First-principles data

[GGA-PBE] MnP-type PdGe (space group Pnma), -0.75% uniaxial strain along [001]: lattice constant a = 5.874 Å, lattice constant b = 3.581 Å, lattice constant c = 6.300 Å, density = 8.976 g/cm³, mean distance to the nearest neighbour = 2.521 Å, shortest distance from Ge to its first shell of neighbours = 2.521 Å [lab value: PdGe (Pnma): a = 5.8, b = 3.5 Å (powder, X-ray diffraction, on the paper's own axes)]
[GGA-PBE] BaCoSnTe4 (space group I-4, #82): lattice constant a = 8.774 Å, lattice constant c = 6.559 Å, density = 5.429 g/cm³, mean distance to the nearest neighbour = 2.775 Å
[GGA-PBEsol] Pb2SSe (space group Pmm2): lattice constant a = 4.245 Å, lattice constant b = 5.999 Å, lattice constant c = 4.244 Å, density = 8.072 g/cm³, mean distance to the nearest neighbour = 2.993 Å, shortest distance from Pb to another atom = 2.986 Å
[GGA-PBEsol] NdFeNi4 (space group P-6m2, #187), -3.6% [0001] uniaxial strain: lattice constant a = 4.962 Å, lattice constant c = 3.756 Å, density = 9.018 g/cm³, mean distance to the nearest neighbour = 2.445 Å, shortest distance from Fe to its first shell of neighbours = 2.362 Å, longest distance from Fe to its first shell of neighbours = 2.362 Å
[GGA-PBEsol] A15 V3Ga (space group Pm-3n): lattice constant a = 4.742 Å, density = 6.933 g/cm³, mean distance to the nearest neighbour = 2.441 Å [lab value: a = 4.816 Å (A15), density = 6.64 g/cm³ (x-ray lattice parameters)]
[GGA-PBEsol] Zr2Nb3N5 (space group R-3m, #166), under 20 GPa: lattice constant a = 3.089 Å, density = 8.512 g/cm³, mean distance to the nearest neighbour = 2.171 Å, mean distance from the Zr site to its 6 nearest neighbours = 2.207 Å
[r2SCAN+D3(BJ)] Mo4Se3S5 (space group Cm, #8): lattice constant a = 25.83 Å, lattice constant b = 3.218 Å, lattice constant c = 5.565 Å, density = 5.730 g/cm³, mean distance to the nearest neighbour = 2.429 Å, β of the conventional cell = 101.9 °
[GGA-PBEsol] Sc2ZrAs2Se2 (space group Pmmm, #47), +3% (010) biaxial strain: lattice constant a = 5.495 Å, lattice constant b = 5.312 Å, lattice constant c = 5.526 Å, density = 5.033 g/cm³, mean distance to the nearest neighbour = 2.669 Å, shortest distance from Se to its first shell of neighbours = 2.656 Å
[GGA-PBE] zinc-blende ZnS (space group F-43m, #216): lattice constant a = 5.435 Å, density = 4.032 g/cm³, mean distance to the nearest neighbour = 2.353 Å, shortest distance from S to its first shell of neighbours = 2.353 Å, longest distance from S to its first shell of neighbours = 2.353 Å [lab value: a = 5.41 Å (quoted from Landolt-Börnstein), density = 4.1 g/cm³ (zinc blende, average for mineral)]
[LDA] CdHgSSe (space group P3m1), +1% biaxial strain in the (0001) plane: lattice constant a = 4.223 Å, lattice constant c = 6.783 Å, density = 6.721 g/cm³, mean distance to the nearest neighbour = 2.550 Å, shortest distance from Se to its first shell of neighbours = 2.611 Å, longest distance from Se to its first shell of neighbours = 2.625 Å
[GGA-PBEsol] Cd3HgTe4 (space group Cm, #8), -0.5% (010) biaxial strain: lattice constant a = 16.94 Å, lattice constant b = 4.618 Å, lattice constant c = 7.903 Å, density = 6.367 g/cm³, mean distance to the nearest neighbour = 2.807 Å, shortest distance from Te to its first shell of neighbours = 2.804 Å
[GGA-PBEsol] PtNi7Ge2Si6 (space group Pm, #6), -1.2% (010) biaxial strain: lattice constant a = 5.161 Å, lattice constant b = 3.441 Å, lattice constant c = 11.22 Å, density = 7.660 g/cm³, mean distance to the nearest neighbour = 2.292 Å, shortest distance from Si to its first shell of neighbours = 2.225 Å